First-principles data

formula; space group; case; functional; remark; result; observed
SrZn2Sb2; #164; at the lattice parameters of CaZn2Sb2; LDA; -; density of states within about 0.2 eV of the Fermi level 0.047 states/eV per atom; -
ordered Mo0.5W0.5C; #25; 1:1 superlattice; PET-OMat-S (machine-learned potential); -; volume 10.5 Å³ per atom; -
zincblende InP; -; uniaxial strain ∥ [111]: -0.5%; PBE+D3(BJ); -; volume 25.4 Å³ per atom; unstrained InP (F-43m): volume 25.27 Å³/atom (diffraction)
BaCO3; R3m; +4.5% uniaxial strain along [0001]; r2SCAN; doubtful; mean electron effective mass 0.88 electron masses; -